Compound, Symmetry, Theory, Result, measured
zircon-type NbBO4, -, G₀W₀@r²SCAN, "calculated excess of the least direct gap over the band gap by G0W0, before the exciton 0.00 eV", -
orthorhombic CoMoP, No. 62, r2SCAN, bulk modulus 265 GPa, -
orthorhombic MoTiB, No. 63, r2SCAN, volume 12 Å³/atom, -
orthorhombic RuNiNd, No. 74, r2SCAN, shear modulus 41 GPa; Young's modulus 111 GPa, -
orthorhombic BiCu5Y12, No. 71, r2SCAN, magnetic moment 0.0 μB/atom, -
orthorhombic Co2N, No. 58, r2SCAN, bulk modulus 198 GPa, -
orthorhombic Fe11MoSm, No. 44, r2SCAN, volume 14 Å³/atom, -
rhombohedral AlH3, No. 167, r2SCAN, volume 8 Å³/atom, "AlH3 (Pnnm): volume 9.52 Å³/atom (293 K, diffraction)"